DFT results

Compound	Space group	System	Theory	Remark	Result	experimental value
MnFeCo₆	P4/mmm	-	PBEsol	-	lattice constant a 3.470 Å; lattice constant c 6.912 Å	-
zinc-blende AlP	F4̄3m	-	PBE	-	mean electron effective mass 0.32 m_e	-
cubic PbZrO₃	Pm3̄m	-	revPBE	-	volume 14.9 Å³/atom	PbZrO3 (Pbam): volume = 14.27 Å³/atom (100 K, diffraction)
InLiO	P4/mmm	under biaxial strain of +1.6% in the (110) plane, other dimensions fixed	LDA	-	density of states within about 0.2 eV of the Fermi level 0.155 states/eV per atom; energy relative to the unstrained cell 4.238 meV/atom; mean in-plane stress, positive in tension 3.594 GPa	-
WMo2N3	Cmc21	+1.5% biaxial strain in the (001) plane	PBEsol	-	volume 10.1 Å³/atom	-
rutile GeO₂	P4₂/mnm	+3.38% shear, axes [110] and [001]	rigid-ion Morse (force field)	-	lowest optical phonon at the zone centre (negative if imaginary) 211.3 cm⁻¹	-
MnTe	P6₃/mmc	-	rSCAN	-	largest spin moment on one atom 4.014 μB	ordered moment = 5 μB (NiAs type, for Mn)
SnBi₂Te₄	I4̄m2	under uniaxial strain of -1% in the [001] direction	rev-vdW-DF2	-	energy relative to the unstrained cell 0.987 meV/atom; uniaxial stress, positive in tension -0.900 GPa	-
Co₂Ni₂Cu₄Al₇	P3m1	-	EAM (force field)	-	lowest optical phonon at the zone centre (negative if imaginary) 43.04 cm⁻¹	-
smithsonite (ZnCO3)	R-3c	-	PBE	-	volume 9.8 Å³/atom	volume = 9.39 Å³/atom (diffraction)
L21 Ni₂MnSn	-	-	r²SCAN	-	density of states within about 0.2 eV of the Fermi level 0.531 states/eV per atom; mean Fermi velocity 5.578 10⁵ m/s; spin polarisation near the Fermi level -24.81 %; largest spin moment on one atom 3.806 μB	-
Ag₂PbSiO₄	Pmmm	-	PBE+D3	-	volume 12.9 Å³/atom	-
Li2Sn	Fm-3m	-	vdW-DF-C09	-	lowest optical phonon at the zone centre (negative if imaginary) 297.6 cm⁻¹	-
moschelite (HgI)	I4/mmm	at 1 GPa	r²SCAN+D3(BJ)	-	change in volume -5.306 %	-
FeCoPt	C2/m	-	MACE-MPA-0 (machine-learned potential)	-	formation energy -0.08 eV/atom	-
Cd₃Zn₂S₃Se₂	Cm	under uniaxial strain of +0.75% in the [001] direction	r²SCAN	-	hole mass (harmonic mean over directions) 0.332 m_e; energy relative to the unstrained cell 0.280 meV/atom; uniaxial stress, positive in tension 0.616 GPa	-
baddeleyite TiO₂	-	-	PBE	-	hole mass (harmonic mean over directions) 1.034 m_e	TiO2 (anatase, I41/amd): hole mass = 0.8 m_e (298 K)
Hg₄SSe₃	Pm	-	SevenNet-0 (machine-learned potential)	-	lowest optical phonon at the zone centre (negative if imaginary) 10.62 cm⁻¹	-
Mg₂SnSiN₄	I4̄	-	PBE0@PBE	-	calculated band gap 4.04 eV	-
HfMoS₄	P6̄m2	-	PBE+D3(BJ)	-	volume 19.2 Å³/atom	-
CdSiO₃	C2/m	6 GPa	HSE06@PBE	-	calculated smallest direct gap 3.271 eV	CdSiO3 (P21/c) at ambient pressure: band gap = 5.1 eV (powder, 10 K, synchrotron UV-VUV luminescence excitation edge)
K2NiF4-type K₂MnF₄	-	-	PBEsol	-	mean electron effective mass 0.53 m_e	-
FePt₂Ni	Pmmm	uniaxial strain ∥ [001]: +2.4%, transverse dimensions constant	PBEsol	-	calculated band gap 0.00 eV	-
YSc₂N₃	I4/mmm	-	PET-MAD-S 1.6 (machine-learned potential)	-	bulk modulus 167 GPa	-
8H-ZnS	P6₃mc	-	PBE	-	lattice constant a 3.846 Å; lattice constant c 25.15 Å; density 4.019 g/cm³; mean distance to the nearest neighbour 2.355 Å; shortest distance from S to its first shell of neighbours 2.355 Å; longest distance from S to its first shell of neighbours 2.360 Å	a = 3.82, c = 24.96 Å (8H); ZnS (phase not stated): density = 4.09 g/cm³ (300 K)
TaHfC₂	R3̄m	-	PBE	-	calculated band gap 0.00 eV	-
Sn₃PbSe₂Te₂	I4/mmm	biaxial ε∥ = +1.5%, (001) plane	PBE+SOC	-	volume 31.8 Å³/atom	-
ZnIn₄SiN₆	Cm	-	SevenNet-0 (machine-learned potential)	-	shear modulus (Hill average) 55.82 GPa; Young's modulus (Hill average) 146.8 GPa	-
Rb₄NiAu₆Si₂	R3̄m	-	PBE	-	formation energy -0.28 eV/atom	-
SrCaSn₂O₆	P4/mmm	-	MACE-MPA-0 (machine-learned potential)	-	lowest optical phonon at the zone centre (negative if imaginary) -127.7 cm⁻¹	-
NaTlTe₂	I4̄m2	-	PBE+SOC	doubtful: it includes the strain energy of another functional's geometry	formation energy -0.29 eV/atom	-
ScAlB₂N₄	Pm	fixed GaAlB₂N₄ cell	PBE	-	static dielectric constant 14.8	-